First-principles data

## Mo (molybdenum) [No. 229], +1.6% biaxial strain in (110), no Poisson relaxation
DFT (r2SCAN) results
electrical resistivity at 300 K: 6.2 micro-ohm cm
experiment: unstrained Mo (bcc, Im-3m): resistivity 5 μΩ cm (298 K)

## CdN6 (cadmium nitride) [No. 5], at 15 GPa
DFT-PBEsol results
wavenumber of the lowest-lying optical phonon at the Brillouin zone centre (negative if imaginary): 64.93 cm-1
mean high-frequency relative permittivity: 4.980
static refractive index n(0) averaged over directions: 2.232

## antiperovskite Sc3InN
mBEEF results
mean atomic volume: 17.9 Å^3/atom
experiment: volume 17.60 Å³/atom (diffraction)

## Ta3In intermetallic [No. 123], biaxially strained by -1.2% in the (100) plane
DFT (r2SCAN) results
mean density of states in a window of roughly ±0.2 eV centred on EF: 0.552 states/eV per atom
average vF: 3.895 10⁵ m/s
E_strained − E_unstrained: 3.861 meV per atom
half-trace of the in-plane stress tensor (compression negative): -2.651 GPa

## HfZr4Ag intermetallic [No. 123]
hybrid DFT (HSE06) results
mean density of states in a window of roughly ±0.2 eV centred on EF: 0.874 states/eV per atom

## Au4Si (gold silicide) [No. 121]
DFT (r2SCAN) results
mean atomic volume: 18.0 Å^3/atom

## Cd3STe2 [Cmc21]
hybrid DFT (HSE06) results
calculated electronic band gap: 1.71 eV

## Sc2TeSe3 [P1]
DFT (r2SCAN) results
mean atomic volume: 26.2 Å^3/atom